Calculations on a neutral Zn vacancy (next to 2 Ag and 10 Zn) in AgZn5 (space group P-62m) (36-atom cell) with LDA yield a density of states within about 0.4 eV of the Fermi level of 0.202 states/eV per atom. With r2SCAN+SOC, we obtain for the Ga(Sc)^0 defect (next to 3 N) in trigonal Sc4Ga2CN (space group P-3m1) (32-atom cell, from the pure elements) (remark: doubtful: it includes the strain energy of another functional's geometry) a defect formation energy of 2.50 eV. Calculations on the Se(Cu)^0 defect in monoclinic NaCuMnSe2 (space group Cm) (30-atom cell, from the pure elements) with BEEF-vdW (remark: doubtful: it includes the strain energy of another functional's geometry) yield a defect formation energy of 1.87 eV. With HISS, we obtain for the (10-10) facet of hexagonal TiNb2C (space group P6_3/mmc) (10.6 Å film) a calculated band gap of 0.00 eV. Calculations on the (110) facet of tetragonal GeP (12.5 Å film) with PBEsol yield a surface energy of 0.66 J/m2. With PBEsol, we obtain for trigonal IrCoCu2Al6 (space group P3m1) a density of states within about 0.4 eV of the Fermi level of 0.286 states/eV per atom, a shear modulus (Hill average) of 80.88 GPa, a Young's modulus (Hill average) of 202.6 GPa, an elastic constant C11 of 237.0 GPa, an elastic constant C12 of 93.70 GPa and an elastic constant C13 of 67.74 GPa. Calculations on MgMoPd6 (space group P4/mmm) with BEEF-vdW yield a density of states within about 0.4 eV of the Fermi level of 0.614 states/eV per atom. Calculations on the (101) facet of tetragonal Sc3Zn2In (space group P4/mmm) (9.5 Å film) with HSE06 yield a calculated band gap of 0.00 eV. Calculations on a (10-10)-oriented film of YbZnPb (about 8 Å thick, with Li for the outermost Zn) with HSE06 (remark: doubtful) yield a density of states within about 0.2 eV of the Fermi level of 0.561 states/eV per atom. Calculations on tetragonal Hf4AlP (space group I422) with r2SCAN yield a lattice constant a of 6.589 Å and a lattice constant c of 5.184 Å. Calculations on hexagonal Ti5Ru (space group P6_3/mmc) with PBEsol yield an energy of formation of -0.16 eV/atom. With SevenNet-l3i5 (machine-learned potential), we obtain for the (010) surface of CaMnF6 (space group C2/m) (5.7 Å film) a surface energy of 0.48 J/m2. With optB86b-vdW, we obtain for the (100) facet of tetragonal Rh3Al (space group I4/mmm) (7.6 Å film) a density of states within about 0.2 eV of the Fermi level of 1.117 states/eV per atom. With MACE-MPA-0 (machine-learned potential), we obtain for tetragonal Ti2NbSb (space group P4/mmm) a bulk modulus of 137 GPa. Calculations on the Sn(i)^0 defect in trigonal Sn2Pt2S3Se5 (space group P3m1) (48-atom cell, from the pure elements) with HSE06 (remark: doubtful: it includes the strain energy of another functional's geometry) yield a defect formation energy of 1.36 eV. With PBEsol, we obtain for a (100) film of FeIr2Rh (about 8 Å thick ({110} on the underlying tetragonal axes), with Cr for the outermost Fe) a work function of 5.20 eV. With optB86b-vdW, we obtain for tetragonal LaCo2As2 (space group I4/mmm) a net moment of 0.33 μB/atom. In the lab, it shows a net moment of 0.176 μB/atom (with 1.98 Co atoms per formula unit, at 10 K, from the magnetisation in a field, on a polycrystal). With PBEsol+DMFT, we obtain for substitutional vanadium on the Cd site in stannite Cu2CdSiTe4 (space group I-42m) (1 in 4) a largest lasting moment of a d shell in the paramagnet of 3.385 μB and a largest instantaneous moment of a d shell of 3.538 μB. With r2SCAN, we obtain for the V(Ga)^0 defect (5-fold site) in tetragonal SrAu2Ga2 (space group P4/nmm) (30-atom cell) a density of states within about 0.4 eV of the Fermi level of 0.419 states/eV per atom. With PBEsol, we obtain for the (100) facet of tetragonal MgZr3N4 (space group I4/mmm) (4.5 Å film) (remark: doubtful) a density of states within about 0.2 eV of the Fermi level of 0.326 states/eV per atom. Calculations on the (0001) surface of TaRu3 (space group R-3m) (15.4 Å film) with PET-OMAD-S (machine-learned potential) yield a surface energy of 2.52 J/m2. Calculations on the (110) facet of tetragonal Zr5TiZn4 (space group P4/mmm) (4.6 Å film) with HSE12 yield a density of states within about 0.2 eV of the Fermi level of 0.501 states/eV per atom. With r2SCAN, we obtain for orthorhombic CsPbBr3 (space group Cmcm) an energy of formation of -1.61 eV/atom. With PBEsol, we obtain for the (0001) facet of rhombohedral AlP3 (space group R-3m) (9.1 Å film) an ionization energy of 5.62 eV. With HSE06, we obtain for the V(Hg)^0 defect in a sheet of HgI2 (24-atom cell) (remark: doubtful) an electron affinity of 4.47 eV. With HSE06, we obtain for the Sn(Pd)^0 defect (next to 10 Pd and 2 Sn) in rhombohedral Pd5Sn (space group R32) (24-atom cell) a density of states within about 0.4 eV of the Fermi level of 0.375 states/eV per atom. Calculations on Ca2Ni4AlSi3 (space group C222) with r2SCAN yield a lattice constant a of 5.577 Å, a lattice constant b of 5.601 Å and a lattice constant c of 9.767 Å. With HSE06, we obtain for the O(i)^0 defect in rhombohedral SmC3O6H3 (space group R3m) (26-atom cell) a net spin moment of the cell of 10 μB and a largest spin moment on one atom of 4.896 μB. With DD-r2SCANH, we obtain for the Se(P) defect (next to 1 Al and 3 In) in trigonal InAl3P2As2 (space group P3m1) (1 in 18) (remark: doubtful) a net spin moment of the cell of 1 μB. Calculations on tetragonal HfPtNiZn (space group I-4m2) with r2SCAN yield a lattice constant a of 3.982 Å, a lattice constant c of 7.484 Å, a density of 13.93 g/cm³, a mean distance to the nearest neighbour of 2.732 Å and a shortest distance between two atoms of 2.732 Å. Calculations on the Sc(Zn)^0 defect (site 1 of 2) in rhombohedral Sc4Zn3Al (space group R-3m) (32-atom cell) with HSE06 yield a density of states within about 0.4 eV of the Fermi level of 0.591 states/eV per atom. Calculations on a neutral Cu-on-Y antisite in YCuSi (space group P-6m2) (36-atom cell, from the pure elements) with PBEsol (remark: doubtful: it relaxed to a cell whose proportions differ from the given one's by over 8%) yield a defect formation energy of 3.49 eV.